| compound | space group | case | functional | remark | result | observed |
|---|---|---|---|---|---|---|
| Co$_4$Ni | Immm | (100) biaxial strain, ε$_∥$ = +2.4%, ε$_⊥$ = 0 | LDA | - | N(E) within ~0.2 eV of E$_F$ 1.245 states/eV per atom; electron spin polarization in an energy window around E$_F$ -73.73 %; highest spin moment of any atom 1.643 μB | - |
| GaAl$_2$BSb$_4$ | R3m | - | PET-OMat-S (machine-learned potential) | - | elastic stiffness c44 27.88 GPa; ν$_{VRH}$ 0.264; theoretical Vickers hardness (H$_v$, empirical model) 4.537 GPa; aggregate compressional wave velocity V$_P$ 4.444 km s⁻¹; isotropic aggregate V$_S$ 2.518 km s⁻¹; θ$_D$ from elastic constants 277.1 K | - |
| LiMgPdSn-type MnCoNiAl | - | - | HSE06 | - | computed band gap E$_g$ 0.00 eV | - |
| Ag$_5$Sn | R32 | biaxial ε$_∥$ = +3.6%, (10$\bar{1}$0) plane | r²SCAN | - | computed band gap E$_g$ 0.00 eV | - |
| Pd$_2$NiSn | Fm$\bar{3}$m | - | HSE06 | - | formation enthalpy -0.45 eV atom⁻¹ | - |
| Ga$_4$NP$_2$Sb | P3m1 | - | AM05 | - | N(E) within ~0.2 eV of E$_F$ 0.117 states/eV per atom | - |
| Sc$_2$Ir$_3$Zn | P$\bar{3}$m1 | - | PBEsol | - | compression modulus 194 GPa | - |
| Ta$_3$MoZn$_2$C$_2$ | P3m1 | - | r²SCAN | - | formation enthalpy -0.37 eV atom⁻¹ | - |
| Rb4OBrI | I4mm | on the lattice of K4OBrI | r2SCAN+D3(BJ)-ATM | without LO-TO splitting | top zone-centre optical mode 290 cm^-1 | - |
| VPd$_2$Au | P4/mmm | -0.75% [100] uniaxial strain | SevenNet-0 (machine-learned potential) | without LO-TO splitting | top zone-centre optical mode 229 cm^-1 | - |
| CoPd$_8$ | I4/mmm | - | PET-OMat-S (machine-learned potential) | - | lowest optical-branch frequency at the BZ center (negative for an imaginary mode) 107.0 cm^-1 | - |
| InAl$_3$O$_6$ | R$\bar{3}$ | - | PET-MAD-S 1.6 (machine-learned potential) | - | compression modulus 195 GPa | - |
| SiSn | P3m1 | - | revTPSS | - | formation enthalpy 0.16 eV atom⁻¹ | - |
| Cd3BiI3 | Pm | - | PBEsol | - | ρ$_{calc}$ 5.249 g cm⁻³; mean nearest-neighbour distance 2.828 angstrom; cell parameter a 7.691 angstrom; lattice parameter b 4.801 angstrom; c 7.956 angstrom; ∠(a, c) of the conventional cell 93.29 deg | - |
| TiNiCuAl | F$\bar{4}$3m | biaxial ε$_∥$ = -0.5%, (001) plane | HSE06 | - | cell volume per atom 12.9 Å³/atom | - |
| TiTaNb$_2$Ge$_2$ | P4mm | - | r²SCAN | - | cell volume per atom 17.0 Å³/atom | - |
| BN | P$\bar{6}$m2 | +0.5% [0001] uniaxial strain | DD-PBE0 | - | computed smallest direct gap 6.692 eV | BN (hexagonal (layered), P63/mmc): smallest direct gap 6.42 eV (film, 300 K, photocurrent excitation spectroscopy) |
| Zn2AlIn3O8 | R-3m | - | r²SCAN | - | ρ$_{calc}$ 6.287 g cm⁻³; mean nearest-neighbour distance 2.004 angstrom; cell parameter a 6.201 angstrom; c 14.99 angstrom; mean Al–neighbor distance (6 nearest neighbors) 1.978 angstrom; mean In–neighbor distance (6 nearest neighbors) 2.158 angstrom | - |
| TiTa$_2$W$_3$ | Amm2 | - | EAM (force field) | - | lowest optical-branch frequency at the BZ center (negative for an imaginary mode) 80.28 cm^-1 | - |
| HfPd$_6$Zn | P4/mmm | biaxial ε$_∥$ = +1.5%, (001) plane | r²SCAN | - | N(E) within ~0.2 eV of E$_F$ 0.703 states/eV per atom; E$_{strained}$ − E$_{unstrained}$ 2.380 meV/atom; mean biaxial stress (tension positive) 1.804 GPa | - |
| Tl$_3$VO$_4$ | Imm2 | +1.5% [100] uniaxial strain | MN12-SX | - | computed smallest direct gap 3.770 eV | - |
| BaPb$_2$I$_6$ | R$\bar{3}$m | - | r2SCAN+rVV10 | - | lowest optical-branch frequency at the BZ center (negative for an imaginary mode) 13.40 cm^-1 | - |
| InGa$_4$P$_2$Bi$_3$ | R3m | - | PET-MAD-S 1.6 (machine-learned potential) | - | cell volume per atom 28.3 Å³/atom | - |
| NaAlSnTe4 | I-4 | - | AM05 | - | average electron effective mass 0.52 m₀ | - |
| MoCu$_2$ | I4/mmm | - | RPA@r2SCAN | - | formation enthalpy 0.21 eV atom⁻¹ | - |
| TiZr2S2Se4 | C2/m | +0.75% biaxial strain in the (010) plane | HSE06+D3(BJ) | - | computed smallest direct gap 0.944 eV | - |
| Hf2TiS6 | P-3m1 | - | r2SCAN+D3(BJ) | - | cell volume per atom 21.3 Å³/atom | - |
| SrTe | P6$_3$/mmc | +2.4% [11$\bar{2}$0] uniaxial strain | r²SCAN | - | cell parameter a 4.662 angstrom; c 8.085 angstrom; ρ$_{calc}$ 4.623 g cm⁻³; mean nearest-neighbour distance 3.371 angstrom; shortest bond length from Te to its first coordination sphere 3.371 angstrom; maximum first-shell Te–neighbour separation r$_{max}$ 3.391 angstrom | unstrained SrTe (rock-salt, Fm-3m): density 4.83 g/cm³ |
| BeZn$_4$S$_5$ | I$\bar{4}$m2 | using the BeZn$_4$Se$_5$ cell parameters | HSE06 | - | computed smallest direct gap 3.010 eV | - |
| Pt$_4$Pd$_3$In | I4/mmm | using the Pt$_4$Pd$_3$Al cell parameters | r²SCAN | - | N(E) within ~0.2 eV of E$_F$ 1.122 states/eV per atom | - |
| Cu$_2$TeI$_6$ | R$\bar{3}$ | - | r2SCAN+D3(BJ) | - | cell volume per atom 35.3 Å³/atom | - |
| Pd$_7$Cd | Fm$\bar{3}$m | +1.2% [110] uniaxial strain | GFN1-xTB (tight binding) | - | lowest optical-branch frequency at the BZ center (negative for an imaginary mode) 64.75 cm^-1 | - |